Simulation summary

CaO6PbTi2 (space group Pmc21, no. 26) by PBEsol -> formation energy -2.80 eV/atom
Al2CTi6 (space group P-3m1, no. 164) by r2SCAN, for the best-conducting or the mean polarisation (remark: above a zero of ε1 at 0.65 eV that is too damped to count) -> energy of the lowest plasmon for the best-conducting or the mean polarisation 17.66 eV
O5Si2Sr (space group C2/c, no. 15) by r²SCAN -> magnetic moment 0.00 μB/atom
CuMnO2 (space group C2/m, no. 12) by r²SCAN -> largest atomic moment 3.27 μB, magnetisation 0.00 T, lead of parallel spins over the best other order -49 meV per magnetic atom [lab value: ordered moment 3.03 μB (for Mn, roughly, at 4 K, by neutron diffraction, on a powder)]
Sb2Se2Te (space group R3m, no. 160) by r2SCAN with independent particles and HSE06's gap, at long wavelengths -> long-wave birefringence by independent particles 0.547, long-wave refractive index by independent particles 5.98
BHf3N3Zr (space group Pm-3m, no. 221) by the Boltzmann equation for a metal (on r2SCAN's electron-phonon coupling, with PBEsol's spin-orbit correction) -> mean free path of electrons at 300 K in r2SCAN, with any correction for spin-orbit coupling 6.0 nm, phonon-limited resistivity at 300 K in r2SCAN, with any correction for spin-orbit coupling 21.91 μΩ cm, resistivity at 300 K of a square wire 8 nm wide in r2SCAN, with any correction for spin-orbit coupling 33.2 μΩ cm, Drude lifetime of the electrons at 300 K in r2SCAN, with any correction for spin-orbit coupling 7.2 fs, ratio of the highest to the lowest resistivity by direction 1.00, phonon-limited resistivity at 300 K along the best direction 21.91 μΩ cm
GaSbSn2 (space group I-42d, no. 122) by r2SCAN+rVV10 -> magnetic moment 0.00 μB/atom
As7In8Sb (space group F-43m, no. 216) by r2SCAN+rVV10 -> magnetic moment 0.00 μB/atom
CrCuO6Sb (space group P42nm, no. 102) by r2SCAN+U -> density 6.01 g/cm³, energy above competing phases 55 meV/atom
MnSc4S7 (space group Cm) by r²SCAN -> magnetic moment 0.00 μB/atom
Cu2InAlS4 (space group I-4) by HSE06 -> calculated least direct gap 2.07 eV
AlCu2GaS2Se2 (space group C2, no. 5) by r²SCAN -> lattice thermal conductivity in its best direction at 300 K by the Boltzmann equation in r2SCAN 6.88 W/(m K)
O4SrTb2 (space group Pnma, no. 62) by HSE06 (remark: 4f levels left out) -> calculated least direct gap 5.16 eV
CNiY (space group P42/mmc, no. 131) by linear response in r2SCAN -> electron-phonon coupling λ 0.12
Ba6BiP3 (space group Pmn21, no. 31) by r2SCAN+rVV10 -> shear modulus 11 GPa, Young's modulus 30 GPa
Hf3O8Sn (space group P1, no. 1), temperature: 300 by r²SCAN -> lattice thermal conductivity in its best direction at 300 K by the Boltzmann equation in r2SCAN 7.42 W/(m K), mean lattice thermal conductivity with one isotope of each element at 300 K by the Boltzmann equation in r2SCAN 6.84 W/(m K), share of the heat-carrying phonons' scattering that is by four-phonon collisions at 300 K by the Boltzmann equation in r2SCAN 4.5 %, free path beyond which half of the heat is carried at 300 K by the Boltzmann equation in r2SCAN 42.7 nm, lattice thermal conductivity along a at 300 K by the Boltzmann equation in r2SCAN 7.18 W/(m K), lattice thermal conductivity along b at 300 K by the Boltzmann equation in r2SCAN 7.41 W/(m K)
CrGaNiO4 (space group P4122, no. 91) by r2SCAN+U -> shear modulus 90 GPa, Young's modulus 236 GPa
Y2Co3Al9 (space group Cmcm), (001) surface, no spin by r²SCAN -> surface energy 1.75 J/m2
AlNOZn (space group Pmc21, no. 26) by a fit to the RPA's screening (on r2SCAN's bands) -> inverse range of the screening 1.41 Å⁻¹
Co6GaMn5 (space group Cmmm, no. 65) by r²SCAN -> bulk modulus 202 GPa
CsTbTe4 (space group P4/nbm, no. 125) by Boltzmann equation in r2SCAN -> share of the lattice thermal conductivity that is tunnelling between modes at 300 K by the Boltzmann equation in r2SCAN 9.40 %, ratio of the best direction's lattice thermal conductivity to the worst's at 300 K by the Boltzmann equation in r2SCAN 2.69, lattice thermal conductivity in its worst direction at 300 K by the Boltzmann equation in r2SCAN 0.46 W/(m K), mean width of the phonons, as a share of their frequency, at 300 K by the Boltzmann equation in r2SCAN 2.65 %, mean lattice thermal conductivity in r2SCAN at 300 K 0.982 W/(m K)
O6Rh2Te (space group P42/mnm, no. 136), (2 1 1) facet by r2SCAN+U -> surface energy 1.35 J/m2
orthorhombic CaO3Zr (space group Pnma, no. 62) by r2SCAN+rVV10 -> density 4.65 g/cm³, energy above competing phases -20 meV/atom, cohesive energy 7.00 eV/atom [lab value: density 4.621 g/cm³ (perovskite type, X-ray cell volume)]
CoB (space group Pnma) by r²SCAN -> mean absorption of a small sphere in water from 400 to 700 nm 16.4 μm² per μm³
As4BeHgSn2 (space group I-42m, no. 121) by r2SCAN+rVV10 -> bulk modulus 65 GPa
chalcopyrite CuGaS2 (space group I-42d) by r2SCAN, of the electrons alone, at long wavelengths -> birefringence 0.011, refractive index 2.722 [lab value: size of the birefringence 0.0057 (ne < no), refractive index 2.67 (chalcopyrite)]
CaGaIr2Si (space group P4/nmm, no. 129), (1 1 2) facet by r²SCAN -> work function 4.22 eV
CsTe4 (space group P21/c, no. 14) by HSEsol -> formation energy -0.45 eV/atom
Mg2MnO6W (space group R3, no. 146) by HSE06, on the structure from r2SCAN+U -> electronic permittivity 4.25
Sc5Si3 (space group P63/mcm, no. 193) by r²SCAN -> volume 19.6 Å³/atom
α-O4SiTh by Boltzmann equation in r2SCAN -> share of the lattice thermal conductivity that is tunnelling between modes at 300 K by the Boltzmann equation in r2SCAN 2.00 %, ratio of the best direction's lattice thermal conductivity to the worst's at 300 K by the Boltzmann equation in r2SCAN 1.25, lattice thermal conductivity in its worst direction at 300 K by the Boltzmann equation in r2SCAN 14.17 W/(m K), mean width of the phonons, as a share of their frequency, at 300 K by the Boltzmann equation in r2SCAN 0.90 %, mean lattice thermal conductivity in r2SCAN at 300 K 15.37 W/(m K)
Hf4IrNi (space group F-43m, no. 216) by Meep, on r2SCAN -> wire-grid extinction ratio at 248 nm 31.7 dB, wire-grid transmittance at 248 nm 45 %